crystal; space group; expt.; functional; result
HgCs₂O₂; I4/mmm; -; hybrid DFT (HSE06); magnetic moment 0.0 μB/atom
Tl2HgI4; P21; -; a learned potential, at 300 K with vibrations, on a structure that the potential relaxed and DFT didn't; volume at 300 K with vibrations by a learned potential 40.23 Å³ per atom
Al₂Co₂Th; I4/mmm; -; DFT (r2SCAN); formation energy -0.3 eV/atom
Mn₃K₂S₄; C222; -; DFT-PBE; volume 23 Å³/atom
AuAgS; Cmcm; -; DD-r2SCANH with spin-orbit coupling; calculated band gap 1.0 eV
lithium tetrasilicate; C2; -; DFT (r2SCAN); calculated band gap 5.5 eV
KSbS₂; C2/c; band gap 1.67 eV (polycrystal, 300 K, database entry flagged as not calculated); HSEsol; calculated band gap 2.1 eV
CuLi₃O₂; Pnnm; -; r2SCANh; "calculated least direct gap 2.91 eV; density 3.25 g/cm³; energy above competing phases 69 meV/atom"
Tl4Cr8O25; P1; -; r2SCAN+U; "largest atomic moment 2.27 μB; magnetisation 0.00 T; lead of parallel spins over the best other order -5 meV per magnetic atom"
ScLiSe₂; R3̄m; -; DFT (r2SCAN); electronic permittivity by r2SCAN 7.09
VRe3C; P63/mmc; -; DFT (r2SCAN); formation energy -0.2 eV/atom
CsHSO4; P21; -; r2SCAN+rVV10; magnetic moment 0.0 μB/atom
TlBiO2; P2/c; -; r2SCAN+rVV10; volume 20 Å³/atom
NdKSiS₄; P2₁; -; r2SCAN+rVV10; volume 25 Å³/atom
Al₂LiBr₆Cl; P2₁; -; r2SCAN+rVV10; formation energy -1.4 eV/atom
Mg7Ag; Im-3m; -; DFT-PBE; formation energy 0.0 eV/atom